First-principles data

When fcc calcium metal (-3% uniaxial strain parallel to [001]) is calculated with MEAM (force field), the V/N is 43.2 Å³/atom. Measurements on unstrained Ca (Fm-3m) find a volume of 43.34 Å³/atom (diffraction). We ran GGA-PBEsol on FeCo (R-3m) (+1.5% uniaxial strain parallel to [0001]) and found that its V/N is 10.9 Å³/atom. In experiments on unstrained FeCo (Pm-3m), the volume is 11.66 Å³/atom (diffraction). When MoSeS (P-3m1) is calculated with rev-vdW-DF2, the V/N is 19.1 Å³/atom. We ran GGA-PBE on NaNdZr2O6 (Fm-3m) and found that its V/N is 14.2 Å³/atom. When Co8WTi3 (R3m) is calculated with PET-OMat-S (machine-learned potential), the V/N is 12.1 Å³/atom. We ran GGA-PBEsol on cubic barium ruthenium trioxide (remark: doubtful) and found that its V/N is 12.6 Å³/atom. Measurements on BaRuO3 (R-3m) find a volume of 13.78 Å³/atom (diffraction). When beta-tritin tetranitride is calculated with r²SCAN, the V/N is 16.6 Å³/atom. When GaInTe2 (I222) (under an applied pressure of 2 GPa) is calculated with MACE-MPA-0 (machine-learned potential), the V/N is 29.0 Å³/atom. When ZnCdS2 (Pm) is calculated with GGA-PBEsol, the V/N is 21.9 Å³/atom. When NaCl-type holmium monoarsenide is calculated with r²SCAN (remark: not the ground state), the V/N is 24.3 Å³/atom. Experimentally, it has a volume of 24.00 Å³/atom (diffraction). We ran PET-OMat-S (machine-learned potential) on MnLaSi2 (Cmcm) (-3% (100) biaxial strain) and found that its V/N is 17.9 Å³/atom. As measured, unstrained MnLaSi2 (Cmcm) has a volume of 18.86 Å³/atom (293 K, diffraction). When GaScO3 (R3c) (-0.8% uniaxial strain along [11-20]) is calculated with PET-OMAD-S (machine-learned potential), the V/N is 10.6 Å³/atom. When Ga2In2PSbAs2 (C2) is calculated with GGA-PBE, the V/N is 27.2 Å³/atom. When AgCuAl2 (P-6m2) (+2% biaxial strain in the (10-10) plane) is calculated with EAM (force field), the V/N is 15.9 Å³/atom. We ran PET-OMat-S (machine-learned potential) on MnAs2O6 (P-31m) and found that its V/N is 11.0 Å³/atom. When InAu (P4/mmm) is calculated with PET-OMat-S (machine-learned potential), the V/N is 21.4 Å³/atom. We ran r²SCAN on NbHfN2 (C2/m) (chemically ordered, R-3m) and found that its V/N is 11.1 Å³/atom. We ran rev-vdW-DF2 on Ta2LiAgS6 (Cmmm) and found that its V/N is 20.0 Å³/atom. We ran AM05 on Ge5Si3 (P3m1) (+2% biaxial strain in the (0001) plane) and found that its V/N is 22.6 Å³/atom. When SnO2 (tin(IV) oxide) (P6222) is calculated with MACE-MPA-0 (machine-learned potential), the V/N is 23.0 Å³/atom. In the lab, SnO2 (P42/mnm) shows a volume of 11.92 Å³/atom (diffraction). When delafossite RhCuO2 (R-3m) is calculated with GGA-PBE, the V/N is 12.1 Å³/atom. Experimentally, RhCuO2 (R-3m) has a volume of 11.71 Å³/atom (diffraction). We ran PBE+D3(BJ) on CdIn2SnO4 (P-3m1) and found that its V/N is 17.2 Å³/atom. We ran SevenNet-l3i5 (machine-learned potential) on Sr2HfSi2O8 (P4bm) and found that its V/N is 14.7 Å³/atom. We ran SevenNet-l3i5 (machine-learned potential) on ScInSi2O7 (C2) and found that its V/N is 12.1 Å³/atom.